Simulation summary

Q: What does HSE give for zinc-blende BeS [F-43m]?
A: The theoretical least direct gap is 6.80 eV.

Task: estimate the HSE result for B2MgO5Sr [P2_1/c].
Answer: theoretical least direct gap 6.65 eV

Task: estimate the HSEsol result for Cu2Nb2O2Rb3Te6Tl [P2_1].
Answer: theoretical least direct gap 1.94 eV, theoretical band gap with spin-orbit coupling 1.83 eV and energy above competing phases 52 meV/atom

Q: What does HSE give for ITe3V3 [P3m1]?
A: The theoretical least direct gap is 1.21 eV.

Q: What does HSE give for OsSTe [P2_13]?
A: The theoretical least direct gap is 1.12 eV and the theoretical band gap with spin-orbit coupling is 0.64 eV.

Task: estimate the r2SCAN+rVV10 result for Be3H4Te5Zn4 [C2].
Answer: theoretical least direct gap 2.61 eV

In the lab, AgAlTe2 (I-42d) shows a band gap of 2.27 eV (chalcopyrite, direct).
Q: What does HSEsol give for chalcopyrite AgAlTe2?
A: The theoretical least direct gap is 2.09 eV, the density is 5.43 g/cm³ and the energy above competing phases is -61 meV/atom.

Task: estimate the HSE result for As3Ga2InTeZn [Pmn2_1].
Answer: theoretical least direct gap 0.99 eV and theoretical band gap with spin-orbit coupling 0.87 eV

Task: estimate the HSEsol result for ordered AlSb0.5As0.5 [I-42d].
Answer: theoretical least direct gap 1.74 eV, theoretical band gap with spin-orbit coupling 1.59 eV, density 4.09 g/cm³ and energy above competing phases 17 meV/atom

Task: estimate the r²SCAN result for BaCrO3 [Pnma].
Answer: theoretical least direct gap 1.61 eV

Q: What does HSEsol give for AlCsTe4Zn2 [Ima2]?
A: The theoretical least direct gap is 2.93 eV, the theoretical band gap with spin-orbit coupling is 2.62 eV, the density is 4.38 g/cm³ and the energy above competing phases is 47 meV/atom.

Q: What does HSE give for BPH [P-3m1]?
A: The theoretical least direct gap is 4.92 eV.

Q: What does HSE give for Cs4O25W6Zn5 [R3]?
A: The theoretical least direct gap is 5.17 eV and the theoretical band gap with spin-orbit coupling is 5.16 eV.

Q: What does HSE give for Ho2O7Pb2 [Fd-3m] (remark: 4f levels left out)?
A: The theoretical least direct gap is 2.27 eV and the theoretical band gap with spin-orbit coupling is 2.24 eV.

Task: estimate the r2SCAN+rVV10 result for As4Hg3In2Se12 [P-42c].
Answer: theoretical least direct gap 1.77 eV

Task: estimate the HSE result for Cd3HgS3Te [Cm].
Answer: theoretical least direct gap 1.39 eV

Task: estimate the HSE result for F12P4Pt [I-43m].
Answer: theoretical least direct gap 6.40 eV

Q: What does HSE give for Bi4Br9Ca12K3Se3 [R32]?
A: The theoretical least direct gap is 2.31 eV.

Q: What does HSE give for RuSSe [Pmn2_1]?
A: The theoretical least direct gap is 2.09 eV and the theoretical band gap with spin-orbit coupling is 1.51 eV.

As measured, MgO4W (P2/c) has a band gap of 4.06 eV (wolframite, direct, optical absorption) and a band gap of 4.95 eV (77 K, excitation threshold of thermally stimulated luminescence).
Task: estimate the HSE result for monoclinic MgO4W.
Answer: theoretical least direct gap 4.94 eV and theoretical band gap with spin-orbit coupling 4.86 eV

Q: What does HSE give for cubic Sr2Si [Fm-3m]?
A: The theoretical least direct gap is 0.77 eV, the theoretical band gap with spin-orbit coupling is 0.74 eV, the density is 3.04 g/cm³ and the energy above competing phases is 7 meV/atom.

Task: estimate the HSE result for O12Tl3Y5 [R-3].
Answer: theoretical least direct gap 2.89 eV, density 7.00 g/cm³ and energy above competing phases 26 meV/atom

Measurements on K2Sn2S5 (C2/c) find a band gap of 2.36 eV (monoclinic).
Q: What does HSE give for K2Sn2S5 [C2/c]?
A: The theoretical least direct gap is 2.59 eV and the theoretical band gap with spin-orbit coupling is 2.35 eV.

Q: What does HSE give for NaTaN2 [P41212]?
A: The theoretical least direct gap is 3.31 eV.

Q: What does HSE give for LiTiO(AsO4) [Pnma]?
A: The theoretical least direct gap is 5.36 eV.

Task: estimate the HSE result for As2InNaSr2Te [C2/m].
Answer: theoretical least direct gap 1.05 eV and theoretical band gap with spin-orbit coupling 0.93 eV

Task: estimate the r²SCAN result for B12HfIn9O36PbY [P3].
Answer: theoretical least direct gap 3.09 eV

Experimentally, InGaO3 (β-Ga2O3 type, C2/m) has a band gap of 3.3 eV (approximate).
Q: What does HSE give for InGaO3 [R3c]?
A: The theoretical least direct gap is 3.50 eV and the theoretical band gap with spin-orbit coupling is 3.43 eV.

Q: What does HSE give for Ru4SiSnTi2 [I4_1/amd]?
A: The theoretical least direct gap is 0.77 eV and the theoretical band gap with spin-orbit coupling is 0.77 eV.

Q: What does HSE give for LaO9SbW2 [C2/c]?
A: The theoretical least direct gap is 4.95 eV and the theoretical band gap with spin-orbit coupling is 4.86 eV.

Task: estimate the HSE result for Li2N2Ti [I4_1/acd].
Answer: theoretical least direct gap 3.39 eV

Task: estimate the r2SCAN0 result for Ca6O8Zr [Fm-3m].
Answer: theoretical least direct gap 6.91 eV, density 3.55 g/cm³ and energy above competing phases 16 meV/atom